## KAg2PS4 [I-42m], at 6 GPa
DFT (PBEsol) results
a-axis lattice constant: 6.480 Å
cell parameter along the c axis: 7.389 Å
density: 4.432 g/cm^3
mean nearest-neighbor separation: 2.274 Å
minimum first-shell distance around Ag: 2.481 Å
maximum distance from Ag to its first-shell neighbors: 2.481 Å
observed: KAg2PS4 (I-42m) at ambient pressure: a = 6.598, c = 8.155 Å (single crystal, 293 K, single-crystal X-ray diffraction)

## antiperovskite Fe$_{3}$NiN, lattice fixed to that of Fe$_{3}$PdN
MACE-MPA-0 (machine-learned potential) results
polycrystalline longitudinal sound velocity: 5.993 km/s
polycrystalline shear wave velocity: 3.251 km/s
Θ$_{D}$ (elastic): 481.5 K

## fluorite-type CoSi$_{2}$ [Fm$\bar{3}$m, no. 225], uniaxially strained by +0.5% along [111]
DFT-LDA results
calculated band gap: 0.00 eV

## Zn$_{2}$SSe [P3m1, no. 156], +1% isotropic strain within the (0001) plane
Stillinger-Weber (force field) results
E$_{strained}$ − E$_{unstrained}$: 1.778 meV/atom
mean in-plane normal stress in the tension-positive convention: 1.318 GPa

## PbMgSSe [Pmm2]
PET-MAD-S 1.6 (machine-learned potential) results
V/N: 26.1 A^3/atom

## hcp Co
EAM (force field) results
B$_{0}$: 189 GPa
observed: bulk modulus 191 GPa

## Ga$_{2}$AlP$_{2}$As [P3m1, no. 156]
DFT (PBEsol) results
E$_{form}$: -0.42 eV per atom

## HgZn$_{5}$S$_{6}$ [P3m1, no. 156]
PET-OMat-S (machine-learned potential) results
lowest zone-center optical phonon frequency (negative if imaginary): 28.21 cm⁻¹

## rocksalt ScAs, -1% isotropic strain within the (001) plane
DFT-LDA results
V/N: 18.9 A^3/atom
observed: unstrained ScAs (Fm-3m): volume 20.39 Å³/atom (diffraction)

## Au2PdNiSi4 [Pm]
DFT (PBEsol) results
density: 9.335 g/cm^3
mean nearest-neighbor separation: 2.394 Å
a-axis lattice constant: 5.593 Å
b lattice parameter: 3.526 Å
cell parameter along the c axis: 6.055 Å
conventional unit cell angle β: 90.10 degrees

## gamma-brass (Cu$_{5}$Zn$_{8}$), +0.5% isotropic strain within the (001) plane
PET-OMat-S (machine-learned potential) results
E$_{strained}$ − E$_{unstrained}$: 0.338 meV/atom
mean in-plane normal stress in the tension-positive convention: 0.823 GPa

## Zn5S3Se2 [R3m], +1.5% biaxial strain in the (10-10) plane
DFT (PBE) results
V/N: 21.8 A^3/atom

## WReS4 [Cm], -1.5% biaxial strain in the (100) plane
r2SCAN+D3(BJ) results
DOS within ~0.2 eV of E$_{F}$: 0.411 states/eV per atom
E$_{strained}$ − E$_{unstrained}$: 4.998 meV/atom
mean in-plane normal stress in the tension-positive convention: -3.167 GPa

## wurtzite GaN [P63mc]
PBEsol0 results
calculated E$_{g}$^dir: 3.437 eV
observed: band gap 3.4 eV (wurtzite, at Γ)

## ZrTi$_{6}$N$_{7}$ [R$\bar{3}$m, no. 166], uniaxially strained by +1.5% along [1$\bar{1}$00]
LAK results
DOS within ~0.4 eV of E$_{F}$: 0.424 states/eV per atom
E$_{strained}$ − E$_{unstrained}$: 2.940 meV/atom
σ$_{uniaxial}$ (tensile > 0): 5.966 GPa

## SrMgSe2 [R-3m], -1.5% biaxial strain in the (0001) plane
PET-OMat-S+D3(BJ) (machine-learned potential) results
E$_{strained}$ − E$_{unstrained}$: 3.552 meV/atom
mean in-plane normal stress in the tension-positive convention: -1.563 GPa